DFT results

1. ZB InP: PBEsol+D3(BJ) volume 25.2 Å³/atom; vs measured: volume 25.03 Å³/atom (diffraction)
2. rosiaite-type PbSb2O6, +1.5% (11-20) biaxial strain: PET-MAD-S 1.6 (machine-learned potential) volume 15.1 Å³/atom; vs measured: unstrained PbSb2O6 (P-31m): volume 14.54 Å³/atom (diffraction)
3. tetragonal La2MnScO6 (space group P4/mmm, No. 123), pressure: 3 GPa: PET-OMat-S (machine-learned potential) volume 12.6 Å³/atom
4. tetragonal Cs3BrI2 (space group P4/mmm, No. 123): PET-OMAD-S (machine-learned potential) volume 43.0 Å³/atom
5. Lu2PBi (space group R-3m): PBE+D3 volume 24.6 Å³/atom
6. orthorhombic NbO2 (space group Pbca, No. 61): DFT-PBE volume 11.0 Å³/atom; vs measured: NbO2 (I41/a): volume 11.68 Å³/atom (diffraction)
7. hexagonal TaW5N6 (space group P-6m2, No. 187): DFT-PBE volume 10.4 Å³/atom
8. monoclinic ordered Cd0.5Hg0.25Zn0.25S (space group Cm, No. 8): PET-OMat-S (machine-learned potential) volume 23.4 Å³/atom
9. ZrBr3 (space group P63/mcm), +2.4% biaxial strain in the (11-20) plane: PBE+D3(BJ) volume 31.3 Å³/atom
10. tetragonal ordered In0.75Ga0.25Se (space group I422, No. 97), pressure: 0.5 GPa: DFT-PBE volume 27.2 Å³/atom
11. monoclinic SnCSiO6 (space group P2, No. 3): MACE-MPA-0 (machine-learned potential) volume 13.5 Å³/atom
12. trigonal Ca3SnI8 (space group P3m1, No. 156), +0.5% (0001) biaxial strain: DFT (LDA) volume 38.0 Å³/atom
13. rhombohedral ordered Au3Ga0.5Al0.5F6 (space group R-3m, No. 166): DFT-PBEsol volume 13.9 Å³/atom
14. GeSi5C6 (space group P3m1): SevenNet-l3i5 (machine-learned potential) volume 10.8 Å³/atom
15. rock-salt ZnS (space group Fm-3m, No. 225): DFT (LDA) volume 15.3 Å³/atom; vs measured: ZnS (8-layer polytype, P63mc): volume 19.71 Å³/atom (diffraction)
16. tetragonal ordered PbHf0.5Zr0.5O3 (space group P4/mmm, No. 123): WC volume 14.2 Å³/atom
17. tetragonal IrCo2Al (space group P4/mmm, No. 123): PET-OMat-S (machine-learned potential) volume 12.2 Å³/atom
18. stannite-type Cu2CdSnSe4, -0.5% (001) biaxial strain: DFT-PBEsol volume 23.9 Å³/atom; vs measured: unstrained Cu2CdSnSe4 (I-42m): volume 24.26 Å³/atom (diffraction)
19. tetragonal K2NaScF6 (space group I4/mmm, No. 139): DFT-PBE volume 15.9 Å³/atom; vs measured: K2NaScF6 (Fm-3m): volume 15.20 Å³/atom (diffraction)
20. rhombohedral AsSbSTe2 (space group R3m, No. 160): PET-MAD-S 1.6+D3(BJ) (machine-learned potential) volume 27.8 Å³/atom
21. tetragonal PbTiO3 (space group P4mm, No. 99), -3% (001) biaxial strain: DFT-PBEsol volume 13.1 Å³/atom; vs measured: unstrained PbTiO3 (P4mm): volume 12.67 Å³/atom (158 K, diffraction)
22. normal spinel Mg2SnO4, pressure: 5 GPa: rigid-ion Morse (force field) volume 11.2 Å³/atom
23. tetragonal ordered Si0.5Ge2.5N4 (space group I-4, No. 82), -1% (001) biaxial strain: DFT-PBE volume 11.2 Å³/atom
24. monoclinic Lu2SiO5 (space group P2_1/c, No. 14), -2.25% (001) biaxial strain: PET-OMat-S (machine-learned potential) volume 12.1 Å³/atom; vs measured: unstrained Lu2SiO5 (P21/c): volume 12.04 Å³/atom (diffraction)